Simulation summary

MoTa5 [Cmmm, no. 65] by r2SCAN+SOC → density of states within about 0.2 eV of the Fermi level 1.070 states/eV per atom
BCl2O3RbZn2 [R32, no. 155], at a pressure of 6 GPa by SevenNet-0 (machine-learned potential) → volume 18.3 Å³/atom
Rh3SbZn2 [P-3m1, no. 164], uniaxially strained by +3% along [11-20] by DFT-PBEsol → volume 14.5 Å³/atom
wurtzite ZnO [P63mc], +1% uniaxial strain along [1-100] by optB88-vdW (remark: without LO-TO splitting) → top optical phonon 546 cm-1; vs expt.: unstrained ZnO (P63mc): highest zone-centre phonon = 551.7 cm⁻¹ (single crystal, 10 K, inelastic neutron scattering)